Computed values

| compound | symmetry | system | theory | remark | result | expt. |
|---|---|---|---|---|---|---|
| chalcopyrite CdSiAs2 | - | +3% isotropic strain within the (001) plane | PBE | - | strain perpendicular to the (001) plane -3.777 % | - |
| tetragonal SrAl2TiO6 | P4/mmm | - | HSE03 | - | calculated bandgap 1.03 eV | - |
| rhombohedral Sn2PbSi | R3m | - | PBE | - | N(E) within ~0.2 eV of EF 0.145 states/eV per atom | - |
| tetragonal Ba2ZrTiO6 | P4/mmm | +1.5% isotropic strain within the (110) plane | rigid-ion Morse (force field) | - | strain energy per atom 5.440 meV per atom; half-trace of the in-plane stress tensor (compression negative) 4.091 GPa | - |
| orthorhombic HfSiO4 | Cmmm | - | PBE | without LO-TO splitting | highest optical phonon frequency at Γ 831 cm-1 | HfSiO4 (I41/amd): highest zone-centre phonon = 1018 cm⁻¹ (Raman spectroscopy) |
| monoclinic Pt2SSe3 | Pm | Pm configuration, 33% heteroatomic pairs | r2SCAN+D3(BJ) | - | formation energy from the elements -0.45 eV atom⁻¹ | - |
| orthorhombic Pb2HfSnO6 | Pmm2 | uniaxially strained by +1.6% along [100] | PET-OMAD-S (machine-learned potential) | - | volume 14.0 Å3/atom | - |
| monoclinic MgZn4CdSe6 | C2 | - | PBEsol | - | mean Se-site bond distance (CN = 4) 2.498 Å | - |
| tetragonal CsO2 | - | - | r²SCAN | doubtful | min. O–1NN distance 1.328 Å; d_max from O to its first coordination shell 1.328 Å | - |
| rhombohedral AuBiOSe | R3m | - | PBE | - | N(E) within ~0.2 eV of EF 0.212 states/eV per atom; ⟨vF⟩ 3.426 10⁵ m/s | - |
| RhCo | P3m1 | P3m1 order with 38% unlike pairs | PBEsol | - | N(E) within ~0.4 eV of EF 1.321 states/eV per atom; spin polarisation in the vicinity of the Fermi level -16.81 %; largest atomic spin magnetic moment 1.780 μB; relative energy vs. P63/mmc ordering -4.126 meV per atom | - |
| trigonal Mn3AuZn2 | P-3m1 | - | SevenNet-l3i5 (machine-learned potential) | - | volume 14.7 Å3/atom | - |
| trigonal InGaSbCl | P3m1 | pressure: 1 GPa | rev-vdW-DF2 | - | volume 27.5 Å3/atom | - |
| Nb2Cd3P4 | P-43m | - | MACE-MPA-0 (machine-learned potential) | - | bulk modulus B0 83 GPa | - |
| cubic YAu2Tl | Fm-3m | pressure: 0.5 GPa | r²SCAN | - | cell parameter a 7.030 Å; mass density 13.14 g/cm^3; avg. NN distance rNN 3.044 Å; min. Tl–1NN distance 3.044 Å; d_max from Tl to its first coordination shell 3.044 Å; volume strain εV -0.598 % | - |
| monoclinic ScCu3In2O6 | C2/m | +0.8% isotropic strain within the (001) plane | PBEsol | - | strain energy per atom 0.790 meV per atom; half-trace of the in-plane stress tensor (compression negative) 1.423 GPa | - |
| Pd | - | - | PBEsol | - | bulk modulus B0 205 GPa | bulk modulus = 180 GPa (fcc) |
| ZnTe | - | - | GW (G₀W₀@PBEsol) | - | calculated direct gap Eg,dir 2.235 eV | band gap = 2.26 eV (bulk) |
| layered hexagonal AlN | P6_3/mmc | - | WC | - | volume 9.9 Å3/atom | AlN (P63mc): volume = 10.43 Å³/atom (diffraction) |
| Pb2Si4C3Ge3 | P3m1 | at 1 GPa | PBE | - | N(E) within ~0.4 eV of EF 0.219 states/eV per atom | - |
| rhombohedral CsLiTaNbO6 | R3m | - | HSE06@PBE | - | calculated direct gap Eg,dir 4.419 eV | - |
| orthorhombic PbHfO3 | Amm2 | biaxially strained by +2.4% in the (100) plane, cell otherwise fixed | PBEsol | - | directional harmonic mean hole mass ⟨1/mh*⟩⁻¹ 0.613 m₀; strain energy per atom 15.29 meV per atom; half-trace of the in-plane stress tensor (compression negative) 6.992 GPa | - |
| rhombohedral CrFeO3 | R32 | - | PET-OMat-S (machine-learned potential) | - | wavenumber of the lowest-lying optical phonon at the Brillouin zone centre (negative if imaginary) 181.5 cm-1 | - |
| Ta4Cr2B | Fd-3m | - | PBE | - | cell parameter a 11.88 Å | - |